Simulation summary

HSE06@PBE run on Ca₄PSbO (space group I4mm) finished: calculated energy gap = 2.02 eV
revPBE run on NbTiCAs (space group R3m) finished: calculated energy gap = 0.00 eV
optB88-vdW run on ordered Ge₂.₅Sn₀.₅N₄ (space group I-4) finished: calculated energy gap = 1.11 eV
r2SCANh run on Al3InN4 (space group Cmmm) finished: calculated energy gap = 4.79 eV
HSE06@PBE run on LiNa₅S₆ (space group Amm2), at 1 GPa finished: calculated energy gap = 1.76 eV
HSE06 run on rock-salt SrO (space group Fm-3m) finished: calculated energy gap = 4.94 eV; vs lab value: band gap = 5.7 eV
r2SCAN0 run on cubic PbTiO3 (space group Pm-3m), started as Pm-3m finished: calculated energy gap = 3.76 eV
r2SCAN run on MnMoN (space group I-4m2) (remark: doubtful) finished: calculated energy gap = 0.00 eV
PBE+D3(BJ) run on AlB₅N₅As (space group Cm) finished: calculated energy gap = 0.00 eV
HSE06 run on ordered Sn₀.₂₅Ge₀.₂₅Si₀.₅O₂ (space group Immm) finished: calculated energy gap = 4.40 eV
LDA run on PbHfO3 (space group P4mm) finished: calculated energy gap = 2.18 eV; vs lab value: PbHfO3 (perovskite, Pbam): band gap = 3.4 eV (optical measurement)
LDA run on ordered Hf₀.₅Zr₀.₅Se₂ (space group C2/m) (remark: doubtful: the gap is so narrow that the bands may be crossed or inverted) finished: calculated energy gap = 0.03 eV